Task: estimate the GGA-PBEsol result for NaTe2O6 (C2/m) (remark: without LO-TO splitting).
Answer: ω_max(Γ) 696 1/cm

Task: estimate the HSE result for AuLi3S2 (Ibam, #72).
Answer: calculated minimum direct energy gap 2.81 eV

Task: estimate the r²SCAN result for ScF3 (Pnma).
Answer: G-modulus 55.9 GPa and elastic modulus (E) 140 GPa

Q: What does r²SCAN give for Zn5SbTe3Br (P1, #1)?
A: The atomic volume is 28.6 Å^3/atom.

Task: estimate the r²SCAN result for K7Na3Cl10 (Cmmm).
Answer: calculated minimum direct energy gap 5.57 eV

Task: estimate the r2SCAN+rVV10 result for LuZrSb (I4/mmm).
Answer: atomic volume 24.1 Å^3/atom

Q: What does r2SCAN+rVV10 give for BaTl2S2 (R-3m, #166)?
A: The E_f is -1.23 eV per atom.

Task: estimate the HSE result for SrTeO4 (P2/c).
Answer: atomic volume 14.6 Å^3/atom
In the lab, SrTeO4 (Pbcn) shows a volume of 15.40 Å³/atom (295 K, diffraction).

Q: What does r²SCAN give for Ga4Ni3Na6K2 (P-3m1, #164)?
A: The E_f is -0.14 eV per atom.

Task: estimate the r²SCAN result for InSbO4 (Cmmm, #65).
Answer: density 6.76 g/cm³, E_compound − E_competing phases 24 meV atom⁻¹ and atomisation energy per atom 4.42 eV per atom
In the lab, InSbO4 (tetragonal, P42/mnm) shows a density of 6.89 g/cm³ (calculated from lattice parameters).

Task: estimate the r²SCAN result for MgCaSi (Pnma, #62).
Answer: calculated Kane energy EP of the lowest direct interband transition 0.00 eV and calculated absorption onset relative to the band gap 0.84 eV

Q: What does r²SCAN give for MgK3F5 (P4/mmm, #123)?
A: The electronic dielectric constant is 1.95, the lowest optical phonon frequency is 68 1/cm, the highest Γ-point phonon frequency including LO–TO splitting is 565 1/cm and the reciprocal effective permittivity for polarons (1/ε∞ − 1/ε0) is 0.352.